Simulation summary

With DFT-PBE, we obtain for MoNbBC (space group #63) a net spin moment of 0.00 Bohr magnetons per atom.
With DFT-r2SCAN, we obtain for Mn2EuAs2 (space group #164) a shear modulus G of 41 GPa and a Young's modulus of 99 GPa.
With DFT-PBE, we obtain for AlNi2Si (space group #225) a net spin moment of 0.00 Bohr magnetons per atom.
With DFT-HSE06, we obtain for AuNa3S2 (space group #167) a volume per atom of 23.5 Å^3/atom. When it is measured, the volume is 23.31 Å³/atom (diffraction).
Calculations on LiAg2NiNbO5 (space group C2/m) with a learned potential, on a structure that the potential relaxed and DFT didn't yield a MLIP-relaxed volume (no DFT relaxation) of 12.38 Å^3/atom, a MLIP formation energy (MLIP-relaxed structure, no DFT relaxation) of -1.622 eV/atom and a ΔE_MLIP vs. competing phases (MLIP-relaxed, not DFT-relaxed) of 77 meV atom⁻¹.
Calculations on GaMnBi2O6 (space group #1) with r2SCAN+U+rVV10 yield a net spin moment of 0.40 Bohr magnetons per atom.
Calculations on ZrP2S6 (space group #146) with DFT-HSE06 yield a theoretical smallest direct gap of 2.93 eV.
Calculations on NiSO4·H2O (space group C2/c) with r2SCAN+U yield a crystallographic density D_x of 3.34 g/cm³ and an energy above the convex hull of competing phases of -41 meV atom⁻¹. Measurements on it find a density of 3.357 g/cm³ (monoclinic, 293 K, X-ray density, powder X-ray diffraction).